First-principles data

Task: estimate the DFT-PBEsol result for FeCoSi2 in P4/mmm.
Answer: volume 10.3 Å³/atom

Task: estimate the HSE12 result for CdHfN2 in R-3m (+0.8% biaxial strain in the (0001) plane).
Answer: volume 12.6 Å³/atom

Q: What does PET-OMat-S (machine-learned potential) give for wurtzite-derived Mg2SbN3 (-2.4% uniaxial strain along [001])?
A: The volume is 13.8 Å³/atom.

Task: estimate the DFT-HSE06 result for Au5Al in Cmmm.
Answer: volume 17.1 Å³/atom

Task: estimate the r²SCAN+D3(BJ) result for NaPVO4 in I-4.
Answer: volume 13.8 Å³/atom

In the lab, unstrained Si (Ia-3) shows a volume of 18.26 Å³/atom (diffraction).
Task: estimate the DFT-PBEsol result for Si in Ia-3 (-1% biaxial strain in the (111) plane).
Answer: volume 17.7 Å³/atom

Experimentally, InN (P63mc) has a volume of 15.39 Å³/atom (diffraction).
Q: What does N12 give for indium(III) nitride in F-43m?
A: The volume is 15.4 Å³/atom.

Q: What does DFT-r2SCAN give for Li3CuCl4 in R3m?
A: The volume is 20.0 Å³/atom.

Q: What does DFT-r2SCAN give for B3PAsSb in Imm2?
A: The volume is 14.4 Å³/atom.

Q: What does DFT-r2SCAN give for ScGaAl2O6 in R3m?
A: The volume is 10.0 Å³/atom.

Task: estimate the r²SCAN+D4 result for Sr2SI2 in P-3m1.
Answer: volume 37.6 Å³/atom

Q: What does SevenNet-0 (machine-learned potential) give for Cs2BiF6 in P-3m1?
A: The volume is 22.3 Å³/atom.

Task: estimate the PET-MAD-S 1.6 (machine-learned potential) result for TaVMoRu in P4mm.
Answer: volume 15.1 Å³/atom

Task: estimate the PET-MAD-S 1.6 (machine-learned potential) result for ordered Ba0.5Sr0.5AgTeF in P4mm.
Answer: volume 23.9 Å³/atom

Task: estimate the PET-OMat-S (machine-learned potential) result for Cu4SiP in R-3m.
Answer: volume 13.9 Å³/atom

Q: What does r²SCAN-L give for ordered Mg0.25Cd0.5Zn0.25Te in Pmm2?
A: The volume is 33.2 Å³/atom.

Task: estimate the SCAN result for Ti2PtIrCu2Al2 in P-4m2.
Answer: volume 13.8 Å³/atom

Q: What does DFT-PBEsol give for CdSbP in C2 (+1% uniaxial strain along [100])?
A: The volume is 25.9 Å³/atom.

Task: estimate the PET-MAD-S 1.6 (machine-learned potential) result for CsRbTe in P4/nmm (-1.5% biaxial strain in the (001) plane).
Answer: volume 54.3 Å³/atom

Q: What does DFT (LDA) give for B2Ga4As3Sb3 in P3m1?
A: The volume is 21.9 Å³/atom.

Q: What does DFT-PBEsol give for KGdPo2 in P6_3/mmc?
A: The volume is 37.5 Å³/atom.

Task: estimate the DFT-r2SCAN result for ordered Mg0.75Cd0.25O in Pmm2.
Answer: volume 12.2 Å³/atom

Task: estimate the DFT-PBEsol result for Nb4B2SnTe in P-6m2 (+2.4% uniaxial strain along [11-20]).
Answer: volume 16.4 Å³/atom

Q: What does DFT-r2SCAN give for Ba3SeO6 in R-3?
A: The volume is 15.8 Å³/atom.

Task: estimate the r²SCAN+D3(BJ) result for HfSnS2Se2 in P-3m1 (-0.5% biaxial strain in the (0001) plane).
Answer: volume 23.8 Å³/atom

Q: What does BEEF-vdW give for Ti8Mo2NiPt in I4/mmm (+1.5% biaxial strain in the (100) plane)?
A: The volume is 16.1 Å³/atom.

Task: estimate the WC result for TaRhPtCu in F-43m.
Answer: volume 14.6 Å³/atom

Experimentally, Mo2N (I41/amd) at ambient pressure has a volume of 11.76 Å³/atom (diffraction).
Task: estimate the DFT-PBEsol result for dimolybdenum nitride in R-3m (at 8 GPa).
Answer: volume 11.5 Å³/atom

When BBr3 (P63/m) at ambient pressure is measured, the volume is 30.65 Å³/atom (diffraction).
Q: What does HSE06+D3 give for tribromoborane in P6_3/m (at 3 GPa)?
A: The volume is 25.7 Å³/atom.

Q: What does DFT-PBEsol give for Cu2Sc2STe3 in C2 (+1.5% biaxial strain in the (100) plane)?
A: The volume is 22.6 Å³/atom.

Task: estimate the DFT-r2SCAN result for ScYPt2 in P4/mmm.
Answer: volume 19.4 Å³/atom

Q: What does optPBE-vdW give for TiMo5 in Cmmm?
A: The volume is 15.9 Å³/atom.